| formula | symmetry | method | remark | ΔH_f [eV/atom] | measured |
|---|---|---|---|---|---|
| GaAl2AsSb2 | P3m1 | DFT (PBE) | - | -0.24 | - |
| strontium titanium tin sulfide Sr2TiSnS6 | P-3m1 | DFT (PBEsol) | - | -1.26 | - |
| CdSn4SeTe4 | I4mm | PET-MAD-S 1.6 (machine-learned potential) | - | -0.33 | - |
| Mg3Zn5S7Se | P3m1 | optB88-vdW | doubtful: it includes the strain energy of another functional's geometry | -1.16 | - |
| L12 TiPt3 | Pm-3m | PET-OMat-S (machine-learned potential) | - | -0.86 | - |
| cubic perovskite KNbO3 | - | SevenNet-l3i5 (machine-learned potential) | - | -2.44 | KNbO3 (orthorhombic perovskite, Amm2): formation enthalpy -1336 kJ/mol, or -2.769 eV/atom (powder, 298 K, oxide melt solution calorimetry with thermochemical cycle) |
| iridium aluminum silicide Ir2AlSi2 | P-3m1 | DFT (PBEsol) | - | -0.64 | - |
| Si3Ge2Sn | P3m1 | DFT (PBE) | - | 0.10 | - |
| tungsten molybdenum sulfide WMo3S8 | P-6m2 | PBE+D3(BJ) | - | -1.00 | - |
| AlB3N2P2 | P3m1 | rev-vdW-DF2 | - | -0.12 | - |
| Ag3Pd3Sn2 intermetallic | Pm | r2SCAN meta-GGA | doubtful: it includes the strain energy of another functional's geometry | -0.24 | - |
| Li2Ca4AgCd intermetallic | R-3m | PET-MAD-S 1.6 (machine-learned potential) | - | -0.19 | - |
| HfSiC2 | P3m1 | DFT (PBE) | - | -0.14 | - |
| MgGe2SnO5 | P3m1 | r2SCAN+rVV10 | - | -1.48 | - |
| PbIn2ZrO6 | R32 | r2SCAN meta-GGA | - | -2.04 | - |
| NaAlNBr | R3m | r2SCAN+rVV10 | doubtful: it includes the strain energy of another functional's geometry | -0.23 | - |